DFT results

Compound; Symmetry; Case; Method; Remark; Result; experimental value
InGaP2; P3m1; -2.4% biaxial strain in the (0001) plane; DFT-PBEsol; without LO-TO splitting; highest Γ-point phonon frequency 363 cm-1; unstrained InGaP2 (alloy, F-43m): highest zone-centre phonon = 372 cm⁻¹ (infrared transmission)
NiAs-type NiTe; P63/mmc; -1% uniaxial strain along [0001]; DFT-PBEsol; -; frequency of the lowest Γ-point optical mode (negative values denote imaginary frequencies) 97.88 cm-1; -
α-Sn; Fd-3m; -; TPSS; -; mean density of states in a window of roughly ±0.2 eV centred on E_F 0.065 states/eV per atom; -
GeSi3O8; P-4, tetragonal; uniaxially strained by +2% along [100]; DFT-PBEsol; -; "lattice constant c 7.382 angstrom; density ρ 2.521 g/cm^3; mean nearest-neighbour distance 1.635 angstrom; smallest first-neighbour distance of germanium 1.734 angstrom; longest Ge–neighbour distance in the first coordination sphere 1.736 angstrom; average transverse strain 0.104 %"; -
Zr2CN; P4/mmm; P4/mmm order with 22% unlike pairs; DFT-PBE; -; "density ρ 6.870 g/cm^3; mean nearest-neighbour distance 2.297 angstrom; lattice constant a 3.289 angstrom; lattice constant c 13.98 angstrom"; -
Fe4AsPCl2; P4mm, tetragonal; biaxial ε_∥ = +1%, (001) plane; PBE+D3(BJ); -; "lattice constant a 3.472 angstrom; lattice constant c 22.86 angstrom; density ρ 4.823 g/cm^3; mean nearest-neighbour distance 2.362 angstrom; smallest first-neighbour distance of chlorine 2.403 angstrom; longest Cl–neighbour distance in the first coordination sphere 2.420 angstrom"; -
Cd4SSeTe2; Pmm2, orthorhombic; -; DFT-PBEsol; doubtful; mean density of states in a window of roughly ±0.2 eV centred on E_F 0.236 states/eV per atom; -
GeTe; Cmcm, orthorhombic; -; GW (G0W0 from PBEsol); -; calculated bandgap energy 0.50 eV; GeTe (amorphous): optical gap = 0.5 eV (300 K, photon energy where absorption coefficient is 100 cm-1, optical absorption)
MgCd3S2Te2; P3m1, trigonal; with the lattice vectors of MgZn3S2Te2; DFT-PBE; -; hole effective mass (harmonic mean over directions) 0.255 m₀; -
In2GaAlN4; P3m1, trigonal; uniaxially strained by +1.2% along [0001]; GFN1-xTB (tight binding); -; V/N 15.0 A^3/atom; -
hexagonal TiB2; -; at a pressure of 8 GPa; DFT-PBEsol; -; volume change -2.833 %; -
Mg2ScNbO6; P4/mmm; -; DFT-PBE; -; hole effective mass (harmonic mean over directions) 1.783 m₀; -
Na2CaOF2; P4/mmm; -0.5% uniaxial strain along [001]; HSE06@PBE; -; calculated minimum direct band gap 3.759 eV; -
HgZn5Se2Te4; P3m1; -; PET-OMat-S (machine-learned potential); -; frequency of the lowest Γ-point optical mode (negative values denote imaginary frequencies) 20.54 cm-1; -
Ca2TiPtO6; C2/m, monoclinic; (010) biaxial strain, ε_∥ = +1%, ε_⊥ = 0; MACE-MPA-0+D3(BJ) (machine-learned potential); -; "strain energy per atom 2.931 meV atom⁻¹; half-trace of the in-plane stress tensor (compression negative) 4.050 GPa"; -
Ga2Al2SiO8; C2/m; +1.6% biaxial strain in the (001) plane, other dimensions held; DFT-PBE; -; calculated minimum direct band gap 2.928 eV; -
CaMgFeH6; F-43m, cubic; biaxial ε_∥ = +1.5%, (110) plane; GW (G0W0 from PBE); -; calculated minimum direct band gap 2.606 eV; -
Cs2TiPCl; P-6m2; -; DFT (LDA); -; V/N 34.1 A^3/atom; -
ReMnAl2Ge2; P-4m2, tetragonal; -; PET-OMat-S (machine-learned potential); without LO-TO splitting; highest Γ-point phonon frequency 355 cm-1; -
K2TaSbO6; Fm-3m, cubic; -; HSE06@PBE; -; calculated minimum direct band gap 4.658 eV; -
Hf3TiAl2C2; P3m1, trigonal; biaxial ε_∥ = +1.5%, (10-10) plane; DFT-PBE; -; mean density of states in a window of roughly ±0.2 eV centred on E_F 0.326 states/eV per atom; -
W2MoGeSi5; Cm, monoclinic; uniaxially strained by -3% along [010], zero transverse strain; DFT-PBE; -; calculated bandgap energy 0.00 eV; -
ZrTi2N3; P2/m; -2.4% uniaxial strain along [010]; DFT-PBEsol; -; "mean density of states in a window of roughly ±0.4 eV centred on E_F 0.391 states/eV per atom; strain energy per atom 7.928 meV atom⁻¹; uniaxial stress (tension positive) -10.26 GPa"; -
HgZn3S4; P-4m2, tetragonal; biaxial ε_∥ = +2.4%, (001) plane; DFT-PBEsol; -; strain component in the direction normal to (001) -3.109 %; -